Simulation summary

BiZr2Sc2Sb in No. 107, same cell size and shape as Sc2Ti2BiSb
functional: r2SCAN
density of states within about 0.2 eV of the Fermi level: 0.877 states/eV per atom

SnTaHfSe6 in No. 156
functional: r2SCAN+D3(BJ)
lattice constant a: 3.691 Å
lattice constant c: 18.67 Å
density: 7.176 g/cm³
mean distance to the nearest neighbour: 2.654 Å

InRb2CsBr3Cl in No. 6, (001) biaxial strain, ε = -0.8%
functional: r2SCAN
lattice constant a: 8.314 Å
lattice constant b: 4.855 Å
lattice constant c: 8.513 Å
density: 3.536 g/cm³
mean distance to the nearest neighbour: 3.312 Å
shortest distance from Cl to its first shell of neighbours: 3.234 Å

Li4AgAu3Te4 in C2/m
functional: HSE06
computed smallest direct gap: 2.417 eV

GaBNAs in No. 187, -3% (0001) biaxial strain, out-of-plane dimension fixed
functional: LC-ωPBE
computed smallest direct gap: 4.215 eV

Ni3Hf in No. 221
functional: optB88-vdW
mean Fermi velocity: 1.265 10⁵ m/s
shear modulus (Hill average): 73.88 GPa
Young's modulus (Hill average): 195.3 GPa
elastic constant C11: 263.3 GPa
elastic constant C12: 142.7 GPa
elastic constant C44: 84.66 GPa

Ta4Mo3 in P6/mmm
functional: r2SCAN
volume: 17.4 Å³/atom

beta-beryllium monoxide, (110) biaxial strain, ε = +1.5%
functional: r2SCAN
volume: 7.3 Å³/atom
measured: unstrained BeO (P42/mnm): volume = 6.97 Å³/atom (diffraction)